HSE run on tetragonal U3Si2Ge2 [I4/mmm, no. 139] (remark: doubtful: it includes the strain energy of another functional's geometry) finished: formation energy = -0.3 eV/atom
PBEsol+DMFT run on tetragonal CoAg2Sr2O2Se2 [I4/mmm, no. 139] finished: max. long-lived d moment (PM state) = 2.846 Bohr magnetons, largest instantaneous d-shell magnetic moment = 2.885 Bohr magnetons
HSE run on orthorhombic ordered Sn0.25Ge0.75Se [Pmmm, no. 47] (remark: doubtful: it includes the strain energy of another functional's geometry) finished: formation energy = -0.2 eV/atom
rVV10 run on monoclinic Si2HCl5 [P21/c, no. 14] finished: harmonic mean of the directional hole effective masses = 2.632 m_e
DSH run on hexagonal PbGeTeO6 [P-6c2, no. 188] finished: theoretical E_g^dir = 4.916 eV
DFT-LDA run on orthorhombic ZnLi2GeS2Se2 [Fmm2, no. 42] (remark: doubtful) finished: harmonic mean of the directional hole effective masses = 0.827 m_e
GGA-PBEsol run on Mg4PbP2Sb2 [P4/mmm] (remark: doubtful: the average over energy may be far from the value at the Fermi level itself, and can even change the other way) finished: electronic DOS in a window of about ±0.2 eV centered on the Fermi energy = 0.602 states/eV per atom
rVV10 run on tetragonal As2OS2 [P4/nmm, no. 129] finished: average volume per atom = 18 Å3/atom
PET-MAD-S 1.6+D3(BJ) (machine-learned potential) run on RuN3O3Br [P63mc] finished: average volume per atom = 19 Å3/atom
GGA-PBEsol run on tetragonal HfVS4 [I-4, no. 82], magnetic moments reversed on every other (101) plane finished: magnetic moment = 0.0 μB per atom
HSE06+D3(BJ) run on orthorhombic SnO [Pmn21, no. 31], (100) plane strained biaxially by -1.5% finished: theoretical E_g^dir = 2.438 eV, harmonic mean of the directional hole effective masses = 0.700 m_e [experiment: unstrained SnO (P4/nmm): smallest direct gap 2.27 eV]
GGA-PBEsol run on monoclinic BiSnAu [Cm, no. 8], using the InSnBi cell parameters finished: mean distance to the closest neighbouring atom = 2.790 Å, average of the 6 shortest interatomic distances from the Au site = 2.806 Å
GGA-PBEsol run on monoclinic Zn4TeSSe2 [Cm, no. 8], under uniaxial strain of -1.2% in the [010] direction finished: theoretical band-gap energy = 0.8 eV
r²SCAN run on orthorhombic FeCu2GeSe4 [Pmn21, no. 31] (remark: not the ground state) finished: largest single-site spin moment (m_max) = 3.362 Bohr magnetons
OFR2 run on cubic Fe2O3 [Ia-3, no. 206] finished: electronic DOS in a window of about ±0.4 eV centered on the Fermi energy = 0.815 states/eV per atom, DOS spin polarization near E_F = -45.27 %, largest single-site spin moment (m_max) = 3.904 Bohr magnetons [experiment: ordered moment 3.65 μB (for Fe, 10 K, neutron powder diffraction)]
HSE run on Ag2HfS2Se [C2/m], +2% uniaxial strain along [010], other dimensions held finished: theoretical band-gap energy = 2.0 eV
DFT-LDA run on Mg2PtPd3 [Cmmm] (remark: doubtful: it includes the strain energy of another functional's geometry) finished: formation energy = -0.6 eV/atom
rVV10 run on orthorhombic CH3SiNO [Pnma, no. 62], P = 2 GPa (remark: without LO-TO splitting) finished: highest-frequency Γ mode without LO–TO splitting = 2289 cm-1
evGW0@PBEsol run on BaSrCa4O6 [C2/m] finished: theoretical band-gap energy = 4.9 eV
HSE run on rhombohedral Co3AlSc2 [R-3m, no. 166], using the Sc2FeCo3 cell parameters finished: theoretical band-gap energy = 0.0 eV
WC run on tetragonal PdBaSiGe2 [I4mm, no. 107], (001) plane strained biaxially by +0.75% finished: electronic DOS in a window of about ±0.2 eV centered on the Fermi energy = 0.387 states/eV per atom
rSCAN run on Fe2NiAl3 [P4/mmm] finished: magnetic moment = 0.2 μB per atom
MS-B86bl run on tetragonal Al2CuPSe2 [I-4m2, no. 119] finished: harmonic mean of the directional hole effective masses = 0.531 m_e
GGA-PBEsol run on orthorhombic Sn2Zn2CaBa [Imm2, no. 44], P = 4 GPa (remark: doubtful: it relaxed to a cell whose proportions differ from the given one's by over 8%) finished: electronic DOS in a window of about ±0.4 eV centered on the Fermi energy = 0.290 states/eV per atom